At the r2SCAN level, LiFeO2 (lithium iron(III) oxide) [Pnnm, #58] shows a largest atomic moment of 3.80 μB, a magnetisation of 0.00 T and a lead of parallel spins over the best other order of -282 meV per magnetic atom. As measured, LiFeO2 (tetragonal, I41/amd) has an ordered moment of 4.5 μB (for Fe, 77 K).
At the r2SCAN level, BiPd [P2_1/c, #14] shows a volume of 22.1 Å³ per atom. When BiPd (P63/mmc) is measured, the volume is 22.04 Å³/atom (diffraction).
At the HSE06 level, BNbO6Te [P-1, #2] shows a net moment of 0.00 μB per atom.
At the PBE level, Co2Si3Ti3 [Cmcm, #63] shows a density of 5.25 g/cm³, an energy above competing phases of 34 meV/atom, a cohesive energy of 5.72 eV/atom and a states at Fermi level of 0.89 per eV per atom.
At the r2SCAN level, GeNiPt [Pnma, #62] shows a volume of 13.6 Å³ per atom.
At the PBE level, B2Os3Tm [P6/mmm, #191] shows a shear modulus of 129.9 GPa and a Young's modulus of 334 GPa.
According to PBE, Cr2FeKTe3 [P2_1/m, #11] has a largest atomic moment of 1.95 μB and a magnetisation of 0.00 T.
According to PBE, BaLaTe2 [R-3m, #166] has an energy of formation of -1.67 eV per atom.
At the r2SCAN+rVV10 level, YCuOSe [R-3m] shows a theoretical least direct gap of 1.33 eV. In the lab, YCuOSe (tetragonal, P4/nmm) shows an optical gap of 2.58 eV (powder, direct, diffuse reflection).
According to r2SCAN+rVV10, Cu8Na3Se8 [P-3m1, #164] has a density of 5.37 g/cm³, an energy above competing phases of 12 meV/atom, a cohesive energy of 3.52 eV/atom and a states at Fermi level of 0.75 per eV per atom.
At the r2SCAN+rVV10 level, CuF6Sr2 [Cmce, #64] shows a volume of 14.7 Å³ per atom. In the lab, CuF6Sr2 (Cmce) shows a volume of 14.88 Å³/atom (diffraction).
According to r2SCAN, CuLa2O6Ru [P-1, #2] has an energy of formation of -2.38 eV per atom.